Simulation summary

## Au$_2$ClBr (space group I4$_1$md)
GGA-PBE results
a-axis lattice constant: 7.320 Å
lattice constant c: 9.026 Å
D$_{calc}$: 6.995 g/cc
average nearest-neighbor distance ⟨d$_{NN}$⟩: 2.356 Å
distance from bromine to the closest atom in its first coordination shell: 2.438 Å
longest Br–X distance (X = first-shell neighbor): 2.438 Å

## Co3Fe5 (space group Cmm2), at 12 GPa
GGA-PBEsol results
a-axis lattice constant: 2.737 Å
lattice parameter b: 3.884 Å
lattice constant c: 15.51 Å
D$_{calc}$: 9.183 g/cc
average nearest-neighbor distance ⟨d$_{NN}$⟩: 2.371 Å
mean bond length between the Co site and its 8 nearest neighbours: 2.373 Å

## NiAs-type MoN (space group P63/mmc), +0.5% biaxial strain in the (0001) plane
GGA-PBEsol results
a-axis lattice constant: 2.845 Å
lattice constant c: 5.629 Å
D$_{calc}$: 9.255 g/cc
average nearest-neighbor distance ⟨d$_{NN}$⟩: 2.163 Å
distance from nitrogen to the closest atom in its first coordination shell: 2.163 Å
longest N–X distance (X = first-shell neighbor): 2.163 Å
experiment: unstrained MoN (hexagonal): density 9.18 g/cm³ (theoretical (full) density)

## La$_2$TaAsO$_8$ (space group Cm), -1% biaxial strain parallel to (001)
GGA-PBEsol results
a-axis lattice constant: 13.95 Å
lattice parameter b: 3.868 Å
lattice constant c: 5.614 Å
D$_{calc}$: 7.264 g/cc
average nearest-neighbor distance ⟨d$_{NN}$⟩: 1.966 Å
distance from oxygen to the closest atom in its first coordination shell: 1.788 Å

## Cu$_2$InGaSe$_4$ (space group I$\bar{4}$), -3% biaxial strain parallel to (001)
GGA-PBE results
a-axis lattice constant: 5.602 Å
lattice constant c: 11.98 Å
D$_{calc}$: 5.542 g/cc
average nearest-neighbor distance ⟨d$_{NN}$⟩: 2.454 Å
distance from selenium to the closest atom in its first coordination shell: 2.423 Å
longest Se–X distance (X = first-shell neighbor): 2.626 Å

## BaSrRuO$_4$ (space group I4mm), +1% biaxial strain parallel to (001)
GGA-PBEsol results
a-axis lattice constant: 3.930 Å
lattice constant c: 13.01 Å
D$_{calc}$: 6.448 g/cc
average nearest-neighbor distance ⟨d$_{NN}$⟩: 2.159 Å
distance from ruthenium to the closest atom in its first coordination shell: 1.966 Å
longest Ru–X distance (X = first-shell neighbor): 2.094 Å

## gallium-I, uniaxial [010] strain of -2%
GGA-PBEsol results
a-axis lattice constant: 4.583 Å
lattice parameter b: 7.480 Å
lattice constant c: 4.498 Å
D$_{calc}$: 6.007 g/cc
average nearest-neighbor distance ⟨d$_{NN}$⟩: 2.479 Å
distance from gallium to the closest atom in its first coordination shell: 2.479 Å
experiment: Ga (Cmce): a = 4.523, b = 7.661, c = 4.524 Å (diffraction, on the paper's own axes); unstrained Ga (Cmce): density 5.93 g/cm³ (293 K)

## MoNbTi2O8 (space group C2/m), -3% biaxial strain in the (010) plane
GGA-PBEsol results
a-axis lattice constant: 9.159 Å
lattice parameter b: 6.050 Å
lattice constant c: 4.581 Å
D$_{calc}$: 5.399 g/cc
average nearest-neighbor distance ⟨d$_{NN}$⟩: 1.951 Å
distance from oxygen to the closest atom in its first coordination shell: 1.947 Å

## In$_2$AlP$_3$ (space group P3m1), uniaxial [0001] strain of +0.8%
GGA-PBE results
a-axis lattice constant: 4.093 Å
lattice constant c: 10.14 Å
D$_{calc}$: 3.947 g/cc
average nearest-neighbor distance ⟨d$_{NN}$⟩: 2.477 Å
distance from indium to the closest atom in its first coordination shell: 2.541 Å
longest In–X distance (X = first-shell neighbor): 2.593 Å

## Li$_2$TaNbO$_6$ (space group R3), +0.8% biaxial strain parallel to (0001)
r²SCAN results
a-axis lattice constant: 5.174 Å
lattice constant c: 13.78 Å
D$_{calc}$: 5.982 g/cc
average nearest-neighbor distance ⟨d$_{NN}$⟩: 1.933 Å
distance from oxygen to the closest atom in its first coordination shell: 1.896 Å
longest O–X distance (X = first-shell neighbor): 2.293 Å

## Ag$_3$Sn (space group P$\bar{6}$m2), P = 10 GPa
LDA results
a-axis lattice constant: 2.922 Å
lattice constant c: 9.044 Å
D$_{calc}$: 10.99 g/cc
average nearest-neighbor distance ⟨d$_{NN}$⟩: 2.785 Å
distance from tin to the closest atom in its first coordination shell: 2.894 Å
longest Sn–X distance (X = first-shell neighbor): 2.922 Å
experiment: Ag3Sn (Pmmn) at ambient pressure: density 9.83 g/cm³ (aged filings)

## MnVAsSb (space group P3m1), P = 2 GPa
GGA-PBEsol results
a-axis lattice constant: 3.607 Å
lattice constant c: 5.928 Å
D$_{calc}$: 7.522 g/cc
average nearest-neighbor distance ⟨d$_{NN}$⟩: 2.502 Å
distance from antimony to the closest atom in its first coordination shell: 2.603 Å
longest Sb–X distance (X = first-shell neighbor): 2.676 Å

## Ru$_2$PtNi (space group P2/m)
GGA-PBE results
a-axis lattice constant: 4.602 Å
lattice parameter b: 2.692 Å
lattice constant c: 4.653 Å
D$_{calc}$: 13.89 g/cc
average nearest-neighbor distance ⟨d$_{NN}$⟩: 2.666 Å
conventional unit cell angle β: 108.9 °

## RbCoMnF$_6$ (space group C2/m)
PBE+U results
a-axis lattice constant: 12.82 Å
lattice parameter b: 7.300 Å
lattice constant c: 7.779 Å
conventional unit cell angle β: 127.2 °

## In$_4$Ga$_2$P$_3$As$_3$ (space group Cm), uniaxial [001] strain of -0.75%
GGA-PBEsol results
a-axis lattice constant: 18.10 Å
lattice parameter b: 4.114 Å
lattice constant c: 8.202 Å
D$_{calc}$: 5.115 g/cc
average nearest-neighbor distance ⟨d$_{NN}$⟩: 2.487 Å
distance from phosphorus to the closest atom in its first coordination shell: 2.413 Å

## GeSi$_4$ (space group R$\bar{3}$m)
GGA-PBEsol results
a-axis lattice constant: 3.872 Å
lattice constant c: 47.39 Å
D$_{calc}$: 2.994 g/cc
average nearest-neighbor distance ⟨d$_{NN}$⟩: 2.359 Å

## H$_2$MnO$_2$ (space group C2/m)
rVV10 results
a-axis lattice constant: 5.781 Å
lattice parameter b: 3.352 Å
lattice constant c: 4.646 Å
D$_{calc}$: 3.282 g/cc
average nearest-neighbor distance ⟨d$_{NN}$⟩: 1.223 Å
conventional unit cell angle β: 90.21 °
experiment: H2MnO2 (pyrochroite, P-3m1): density 3.258 g/cm³ (291 K, specific gravity)

## HfTiNi$_2$Sn$_2$ (space group Pmn2$_1$), +4.5% biaxial strain parallel to (100)
GGA-PBE results
a-axis lattice constant: 4.137 Å
lattice parameter b: 8.917 Å
lattice constant c: 6.321 Å
D$_{calc}$: 8.278 g/cc
average nearest-neighbor distance ⟨d$_{NN}$⟩: 2.613 Å
distance from hafnium to the closest atom in its first coordination shell: 2.617 Å

## MnFeNi$_2$ (space group I$\bar{4}$m2)
GGA-PBEsol results
remark: not the ground state
a-axis lattice constant: 3.493 Å
lattice constant c: 7.337 Å
D$_{calc}$: 8.466 g/cc
average nearest-neighbor distance ⟨d$_{NN}$⟩: 2.470 Å
distance from iron to the closest atom in its first coordination shell: 2.470 Å
longest Fe–X distance (X = first-shell neighbor): 2.533 Å

## MoSTe (space group R3m)
PBE+D3(BJ) results
a-axis lattice constant: 3.328 Å
lattice constant c: 19.13 Å
D$_{calc}$: 6.942 g/cc
average nearest-neighbor distance ⟨d$_{NN}$⟩: 2.516 Å
distance from sulfur to the closest atom in its first coordination shell: 2.419 Å
longest S–X distance (X = first-shell neighbor): 2.419 Å

## Si$_2$CGe (space group P3m1)
GGA-PBE results
a-axis lattice constant: 3.464 Å
lattice constant c: 17.80 Å
D$_{calc}$: 3.791 g/cc
average nearest-neighbor distance ⟨d$_{NN}$⟩: 2.059 Å
distance from carbon to the closest atom in its first coordination shell: 1.905 Å
longest C–X distance (X = first-shell neighbor): 2.075 Å

## Ga$_2$Al$_2$N$_3$As (space group Cm)
GGA-PBE results
a-axis lattice constant: 12.50 Å
lattice parameter b: 3.380 Å
lattice constant c: 5.893 Å
D$_{calc}$: 4.663 g/cc
average nearest-neighbor distance ⟨d$_{NN}$⟩: 2.013 Å
conventional unit cell angle β: 117.4 °

## HfNiSi$_2$ (space group Pmma)
GGA-PBE results
a-axis lattice constant: 7.158 Å
lattice parameter b: 3.565 Å
lattice constant c: 4.779 Å
D$_{calc}$: 7.989 g/cc
average nearest-neighbor distance ⟨d$_{NN}$⟩: 2.451 Å
distance from silicon to the closest atom in its first coordination shell: 2.311 Å

## VSnSSe$_3$, nanosheet
GGA-PBE results
a-axis lattice constant: 3.545 Å
lattice parameter b: 6.612 Å
average nearest-neighbor distance ⟨d$_{NN}$⟩: 2.481 Å
separation of the outermost nuclei along the surface normal: 3.091 Å

## In$_5$Bi$_3$ (space group I4/mcm)
GGA-PBE results
a-axis lattice constant: 8.426 Å
D$_{calc}$: 8.428 g/cc
average nearest-neighbor distance ⟨d$_{NN}$⟩: 3.266 Å
distance from indium to the closest atom in its first coordination shell: 3.212 Å
longest In–X distance (X = first-shell neighbor): 3.911 Å
experiment: a = 8.544, c = 12.68 Å (tetragonal)

## B8 FeO (space group P63/mmc)
GGA-PBE results
a-axis lattice constant: 2.850 Å
lattice constant c: 5.477 Å
D$_{calc}$: 6.193 g/cc
average nearest-neighbor distance ⟨d$_{NN}$⟩: 2.141 Å
distance from iron to the closest atom in its first coordination shell: 2.141 Å
longest Fe–X distance (X = first-shell neighbor): 2.141 Å
experiment: FeO (wüstite, NaCl type, Fm-3m): density 5.7 g/cm³ (iron-deficient Fe1-xO)

## Ga3AlO6 (space group Cm), -2.25% biaxial strain in the (010) plane
GGA-PBEsol results
a-axis lattice constant: 11.92 Å
lattice parameter b: 3.068 Å
lattice constant c: 5.638 Å
D$_{calc}$: 5.503 g/cc
average nearest-neighbor distance ⟨d$_{NN}$⟩: 1.819 Å
distance from aluminum to the closest atom in its first coordination shell: 1.759 Å

## HfV3Si4 (space group Pmm2), +2% biaxial strain in the (100) plane
GGA-PBE results
a-axis lattice constant: 3.039 Å
lattice parameter b: 8.028 Å
lattice constant c: 4.738 Å
D$_{calc}$: 6.373 g/cc
average nearest-neighbor distance ⟨d$_{NN}$⟩: 2.558 Å
distance from vanadium to the closest atom in its first coordination shell: 2.499 Å

## LiBiI$_4$ (space group Imma), +0.5% biaxial strain parallel to (001)
r²SCAN results
a-axis lattice constant: 8.674 Å
lattice parameter b: 8.891 Å
lattice constant c: 12.26 Å
D$_{calc}$: 5.083 g/cc
average nearest-neighbor distance ⟨d$_{NN}$⟩: 3.047 Å
distance from bismuth to the closest atom in its first coordination shell: 3.064 Å

## Li$_2$TaSbO$_6$ (space group P4/m)
GGA-PBE results
a-axis lattice constant: 5.410 Å
lattice constant c: 3.942 Å
D$_{calc}$: 5.939 g/cc
average nearest-neighbor distance ⟨d$_{NN}$⟩: 2.063 Å

## NaBSe$_2$ (space group Cm), P = 5 GPa
GGA-PBEsol results
a-axis lattice constant: 8.030 Å
lattice parameter b: 3.258 Å
lattice constant c: 6.229 Å
D$_{calc}$: 4.144 g/cc
average nearest-neighbor distance ⟨d$_{NN}$⟩: 2.118 Å
mean bond length between the Na site and its 7 nearest neighbours: 2.880 Å

## Mn$_9$InGa$_2$ (space group P$\bar{6}$2m), -1% biaxial strain parallel to (0001)
GGA-PBEsol results
remark: doubtful
a-axis lattice constant: 4.460 Å
lattice constant c: 8.138 Å
D$_{calc}$: 8.867 g/cc
average nearest-neighbor distance ⟨d$_{NN}$⟩: 2.441 Å
distance from indium to the closest atom in its first coordination shell: 2.575 Å
longest In–X distance (X = first-shell neighbor): 2.656 Å